At the DFT (PBEsol) level, Cl6 In1 Sc1 Tl2 (R3) (+1.5% [1-100] uniaxial strain) shows a volume per atom of 30.4 Å³ per atom. According to r2SCAN meta-GGA, Ca2SSe (P4/mmm) has a volume per atom of 24.7 Å³ per atom. According to PET-OMAD-S (machine-learned potential), Al1 Ga1 Sb2 (R3m) has a volume per atom of 29.2 Å³ per atom. At the DFT (PBEsol) level, tetragonal GeO2 (+2% [110] uniaxial strain) shows a volume per atom of 9.6 Å³ per atom. When unstrained GeO2 (P42/mnm) is measured, the volume is 9.22 Å³/atom (diffraction).